| Compound | Space group | Case | lab value | Functional | Remark | Result |
|---|---|---|---|---|---|---|
| Ba3La7Cr7Ti3O30 | P1, #1 | - | - | r2SCAN+U | - | average volume per atom 12.1 Å³/atom |
| Cr3Nb9S16 | C2/m | - | - | r2SCAN | - | shear modulus G 59 GPa; Young's modulus E 147 GPa |
| portlandite (Ca(OH)2) | - | - | density = 2.23 g/cm³ (portlandite), cohesive energy = 2097.9 kJ/mol (298 K, standard enthalpy of atomisation) | r2SCAN | - | density ρ 2.29 g/cm^3; formation energy ΔEcp relative to the most competing phases -43 meV per atom; cohesive energy 4.49 eV per atom |
| Y3Bi(CN2)6 | R3 | - | - | r2SCAN | - | calculated energy gap 3.70 eV |
| BaRuO3 | Cmcm | - | BaRuO3 (R-3m): volume = 13.78 Å³/atom (diffraction) | r2SCAN | - | average volume per atom 13.9 Å³/atom |
| Y5Ge4Se14 | C2/m, #12 | - | - | r2SCAN | - | magnetic moment 0.00 μB/atom |
| VOsB4 | Pmma | (011) surface | - | r2SCAN | - | E_surf 2.89 J/m2 |
| Ba3SrIn4O10 | P42/mmc | - | - | r2SCAN | - | magnetic moment 0.00 μB/atom |
| YBCO (Ba2YCu3O7) | - | (012) surface | Ba2YCu3O7 (Pmmm): work function = 6.1 eV (approximate) | r2SCAN | - | E_vac − EF 4.68 eV |
| CaReO4 | Cmcm | (110) surface | - | r2SCAN | - | E_surf 0.77 J/m2 |
| Ta3ZnN | Cmcm, #63 | (130) facet | - | r2SCAN | - | r2SCAN molecular adsorption energy of H2O -0.81 eV |
| MgZn2Be3Te6 | I-42d, #122 | - | - | r2SCAN+rVV10 | - | bulk modulus B0 53 GPa |
| Si3As4O12 | I-43d, #220 | - | - | r2SCAN | - | average volume per atom 14.3 Å³/atom |
| 2H-VSe2 | - | - | - | r2SCAN+D4 | - | magnetic moment 0.00 μB/atom |
| Mg12TeS11 | Pmmm, #47 | hydrogen at an interstitial site (H_{i}) | - | the study of a defect (r2SCAN, against HSE06's band edges) | - | formation energy of the defect with the Fermi level at mid-gap, under growth conditions that favour it 2.26 eV |
| PtCuBe2 | P21, #4 | hydrogen at an interstitial site (H_{i}) | - | r2SCAN | in a cell of 16 atoms | binding energy of an extra hydrogen atom to the host lattice -0.56 eV; V(host + one H atom) − V(host) 3.3 Å^3 |
| K16Hg5Te8 | P4/mmm, #123 | - | - | HSE06 | - | calculated energy gap 1.44 eV |
| Li8PbHg4Sn3Te16 | P-4m2, #115 | - | - | r2SCAN+rVV10 | - | magnetic moment 0.00 μB/atom |
| TaRe | Pm-3m, #221 | - | - | r2SCAN+rVV10 | - | average volume per atom 16.1 Å³/atom |
| BaMg3Ga2Ge2O10Cl2 | P21/m, #11 | - | - | HSE06 | - | enthalpy of formation -2.28 eV per atom |
| Cu3Ga7Al4(NH3)4Se18 | C2, #5 | - | - | rev-vdW-DF2 | - | enthalpy of formation -0.54 eV per atom |
| Cs4Zr5O12 | R-3m | (0001) surface | - | r2SCAN+rVV10 | - | E_surf 0.25 J/m2 |
| CsAg2VSeS3 | C2, #5 | - | - | r2SCAN+rVV10 | - | calculated direct gap Eg^dir 1.25 eV |
| Hf5In3 | P63/mcm, #193 | - | - | r2SCAN | - | magnetic moment 0.00 μB/atom |
| Nb3Te2I4 | C2/m, #12 | - | - | r2SCAN+D4 | - | enthalpy of formation -0.62 eV per atom |
| NaBaHfSbO6 | P4/nmm, #129 | (001) facet | - | r2SCAN | - | E_surf 1.23 J/m2 |
| Ti3Rh2Au2 | I4/mmm | - | - | r2SCAN | - | average volume per atom 15.8 Å³/atom |
| Hf2Ni2InSb | I-42d, #122 | (100) facet, spin-restricted | - | r2SCAN | - | E_surf 1.99 J/m2 |
| Na12(CN2)5 | C2/m, #12 | - | - | HSE06 | - | calculated direct gap Eg^dir 1.31 eV |
| MnAs2O4 | P42/mbc | - | - | r2SCAN+U | - | density ρ 4.20 g/cm^3; formation energy ΔEcp relative to the most competing phases 18 meV per atom |
| Si9O4N6 | P21, #4 | - | - | r2SCAN | - | bulk modulus B0 117 GPa |
| NbMoSi4 | P4/mmm | (110) surface, slab: large | - | RPBE | - | DFT-RPBE adsorption energy E_ads of H -0.15 eV; DFT-RPBE adsorption energy E_ads of S -1.99 eV; RPBE adsorption energy of H relative to that of S 1.85 eV |